Simulation summary

a calculation of effective masses (r2SCAN on HSE06's structure, without spin-orbit coupling) run on In2Mg3O6 in C2/m, No. 12 finished: hole mass in the lightest direction = 1.48 mₑ, hole mass in the heaviest direction = 5.15 mₑ, holes' distance to the next band at their edge = 0.08 eV, electrons' least distance to the next band, among the states near their edge = 4.24 eV, holes' least distance to the next band, among the states near their edge = 0.02 eV
r²SCAN run on NaMoO2(PO4) in P21/c (remark: without LO-TO splitting) finished: highest zone-center phonon frequency = 1188 cm⁻¹
r2SCAN, of the electrons alone run on LiAlO2 in P4/nmm finished: refractive index = 1.627, birefringence = 0.019 [experimental value: LiAlO2 (orthorhombic, Pna21): refractive index = 1.615 (at 589 nm, greatest principal value)]
r²SCAN run on Al3Pt17Tm4 in P4/mmm, No. 123 finished: volume = 16.0 Å³ per atom
HSE run on F8Hf7O10 in Pc, No. 7 finished: calculated band gap = 5.81 eV
r²SCAN run on O3Sb2 in P21/c, No. 14 finished: volume = 17.7 Å³ per atom [experimental value: O3Sb2 (Fd-3m): volume = 17.10 Å³/atom (diffraction)]
HSE run on Cu2Ga2STe3 in Cm, No. 8 finished: calculated least direct gap = 1.20 eV
r2SCAN+rVV10 run on Br7CsSb2 in I4/mmm, No. 139 finished: density-of-states mass of the electrons = 0.87 mₑ, electron mass in the lightest direction = 0.14 mₑ, electron mass in the heaviest direction = 12.63 mₑ, electrons' distance to the next band at their edge = 0.05 eV, density-of-states mass of the holes = 0.36 mₑ, hole mass in the lightest direction = 0.06 mₑ